{"formula": "monoclinic SrLaGa8", "sg": "C2/m", "case": "ε_biax = +0.5% in the (001) plane", "xc": "PBEsol", "density of states within about 0.2 eV of the Fermi level [states/eV per atom]": 0.314, "energy relative to the unstrained cell [meV/atom]": 0.337, "mean in-plane stress, positive in tension [GPa]": 0.465}
{"formula": "Hf2MnIr2NiAl2", "sg": "P-4m2", "xc": "HSE06", "bulk modulus [GPa]": 203}
{"formula": "monoclinic NiFe2Se4", "sg": "C2/m", "case": "ε_biax = -2.25% in the (001) plane", "xc": "r2SCAN", "remark": "doubtful", "volume [Å³ per atom]": 17.2}
{"formula": "cubic SrGeBr6", "sg": "Fm-3m", "xc": "PBEsol+D3(BJ)-ATM", "remark": "without LO-TO splitting", "highest zone-center phonon [cm⁻¹]": 213}
{"formula": "Ca3ScNSb2", "sg": "Immm", "case": "-0.5% uniaxial strain along [010]", "xc": "HSE06", "lattice constant a [Å]": 4.502, "lattice constant b [Å]": 4.694, "lattice constant c [Å]": 16.03, "density [g/cm³]": 4.145, "mean distance to the nearest neighbour [Å]": 2.614, "shortest distance from Ca to its first shell of neighbours [Å]": 2.347}
{"formula": "Mo6SnSi", "sg": "P4/mmm", "xc": "r2SCAN", "formation energy [eV per atom]": 0.12}
{"formula": "tetragonal NbTe4", "sg": "P4/mcc", "case": "ε_biax = -1.5% in the (100) plane", "lab value": "unstrained NbTe4 (P4/mcc): volume = 27.67 Å³/atom (diffraction)", "xc": "PBEsol", "volume [Å³ per atom]": 28.0}
{"formula": "ReNiSn", "sg": "P-43m", "case": "at 5 GPa", "xc": "r2SCAN", "remark": "doubtful", "density of states within about 0.4 eV of the Fermi level [states/eV per atom]": 0.802, "spin polarisation near the Fermi level [%]": 12.43, "largest spin moment on one atom [μB]": 0.797}
{"formula": "LuSbO4", "sg": "I41/amd", "xc": "PBEsol", "shear modulus (Hill average) [GPa]": 46.92, "Young's modulus (Hill average) [GPa]": 126.5, "elastic constant C11 [GPa]": 227.8, "elastic constant C12 [GPa]": 59.46, "elastic constant C13 [GPa]": 98.47, "elastic constant C33 [GPa]": 303.9}
{"formula": "monoclinic RbInAs", "sg": "C2/m", "xc": "TM", "hole mass (harmonic mean over directions) [m_e]": 0.857}
{"formula": "orthorhombic Ti3Mo13", "sg": "Amm2", "xc": "EAM (force field)", "remark": "without LO-TO splitting", "highest zone-center phonon [cm⁻¹]": 320}
{"formula": "HfPt2P2", "sg": "P-3m1", "xc": "RPA@r2SCAN", "formation energy [eV per atom]": -0.65}
{"formula": "orthorhombic Cr3C2", "sg": "Cmcm", "case": "ε_biax = +1% in the (001) plane", "lab value": "unstrained Cr3C2 (Pnma): density = 6.683 g/cm³", "xc": "r2SCAN", "lattice constant a [Å]": 2.840, "lattice constant b [Å]": 9.263, "lattice constant c [Å]": 6.785, "density [g/cm³]": 6.699, "mean distance to the nearest neighbour [Å]": 1.960, "shortest distance from Cr to its first shell of neighbours [Å]": 1.936}
{"formula": "monoclinic TiZr2S5Se", "sg": "Cm", "case": "ε_biax = -2.25% in the (001) plane", "xc": "r2SCAN+D3(BJ)", "theoretical smallest direct gap [eV]": 0.733}
{"formula": "Pd5CuCd4", "sg": "P4/mmm", "case": "+3% uniaxial strain along [110]", "xc": "r2SCAN", "mean transverse strain [%]": -0.977}
{"formula": "cubic Nb3Au", "sg": "Pm-3n", "xc": "PBEsol", "density of states within about 0.2 eV of the Fermi level [states/eV per atom]": 1.434}
{"formula": "rhombohedral WHf3S4Se4", "sg": "R3m", "xc": "r2SCAN", "lattice constant a [Å]": 7.440, "lattice constant c [Å]": 17.32, "density [g/cm³]": 6.981, "mean distance to the nearest neighbour [Å]": 2.523}
{"formula": "C4H6O", "sg": "C2/c", "xc": "SevenNet-0+D3(BJ) (machine-learned potential)", "remark": "doubtful: it relaxed to a cell whose proportions differ from the given one's by over 8%", "lowest optical phonon at the zone centre (negative if imaginary) [cm⁻¹]": 38.05}
{"formula": "Co2Ni3Pd3", "sg": "P2/m", "case": "-1% uniaxial strain along [010]", "xc": "PBEsol", "lattice constant a [Å]": 4.418, "lattice constant b [Å]": 2.587, "lattice constant c [Å]": 8.616, "density [g/cm³]": 10.56, "mean distance to the nearest neighbour [Å]": 2.515, "shortest distance from Ni to its first shell of neighbours [Å]": 2.482}
{"formula": "orthorhombic AuLi2", "sg": "Pnma", "xc": "PBEsol", "density of states within about 0.4 eV of the Fermi level [states/eV per atom]": 0.313, "energy relative to the Immm structure [meV/atom]": 10.90}
{"formula": "CrAu6In", "sg": "P4/mmm", "case": "spins alternating (001) planes", "xc": "r2SCAN", "lattice constant a [Å]": 4.160, "lattice constant c [Å]": 8.214, "density [g/cm³]": 15.76, "mean distance to the nearest neighbour [Å]": 2.892}
{"formula": "Na2AuCoO4", "sg": "Pm", "xc": "PBEsol+SOC", "magnetic moment [μB per atom]": 0.00}
{"formula": "cubic Li3BiO4", "sg": "I-43m", "xc": "r2SCAN", "bulk modulus [GPa]": 90}
{"formula": "MnNi5Cu6", "sg": "Immm", "case": "at 6 GPa", "xc": "SOGGA11", "magnetic moment [μB per atom]": 0.38}
{"formula": "orthorhombic Pt5Al6", "sg": "Immm", "xc": "MACE-MPA-0 (machine-learned potential)", "formation energy [eV per atom]": -0.92}
{"formula": "tetragonal GeS2", "sg": "I-42d", "case": "ε_biax = +1% in the (100) plane", "lab value": "unstrained GeS2 (I-42d): volume = 22.88 Å³/atom (diffraction)", "xc": "PBEsol", "volume [Å³ per atom]": 23.7}
{"formula": "trigonal AsS2", "sg": "P-3m1", "xc": "PBEsol", "volume [Å³ per atom]": 19.9}
{"formula": "rhombohedral Ba2CoB2O6", "sg": "R-3m", "xc": "r2SCAN+SOC", "remark": "doubtful: the average over energy may be far from the value at the Fermi level itself, and can even change the other way", "density of states within about 0.4 eV of the Fermi level [states/eV per atom]": 0.248}
{"formula": "orthorhombic C2N2S", "sg": "Pbca", "xc": "rVV10", "hole mass (harmonic mean over directions) [m_e]": 2.600}
{"formula": "AgHgAl2O4", "sg": "P-6m2", "xc": "MACE-MPA-0 (machine-learned potential)", "elastic constant C44 [GPa]": 14.31, "Poisson's ratio (Hill average)": 0.325}
{"formula": "tetragonal NbPt6Sn", "sg": "P4/mmm", "xc": "MACE-MPA-0 (machine-learned potential)", "elastic constant C44 [GPa]": 52.58, "Poisson's ratio (Hill average)": 0.369, "longitudinal speed of sound in a polycrystal [km/s]": 4.084, "transverse speed of sound in a polycrystal [km/s]": 1.858, "elastic Debye temperature [K]": 245.5}
{"formula": "orthorhombic ZnIn2SnP4", "sg": "Pmm2", "xc": "PBEsol", "energy relative to the I-42m order [meV/atom]": 25.44}